Computed values

[DFT (PBEsol)] lithium aluminum hydride (Li₂AlH₅) [No. 123]: formation enthalpy = -0.12 eV atom⁻¹
[TPSS] Ge5Si3 [R3m] (remark: doubtful: it includes the strain energy of another functional's geometry): formation enthalpy = 0.04 eV atom⁻¹
[r2SCAN meta-GGA] lanthanum nickel carbide (La₂NiC₂) [No. 139]: formation enthalpy = -0.15 eV atom⁻¹
[vdW-DF-cx] SrN3Br [P21/m]: formation enthalpy = -1.20 eV atom⁻¹
[r2SCAN+rVV10] Ni₂CuAl intermetallic [No. 123]: formation enthalpy = -0.39 eV atom⁻¹; vs measured: Ni2CuAl (alloy, Pm-3m): formation enthalpy -155.6 kJ/mol (high-temperature direct reaction calorimetry)
[MACE-MPA-0 (machine-learned potential)] GaAlIn₄P₄Sb₂ [No. 1]: formation enthalpy = -0.23 eV atom⁻¹
[DFT (PBEsol)] spinel V₂MnO₄ (remark: not the ground state): formation enthalpy = -2.01 eV atom⁻¹
[DFT (PBEsol)] Pt₄Al₇Sn intermetallic [No. 215]: formation enthalpy = -0.82 eV atom⁻¹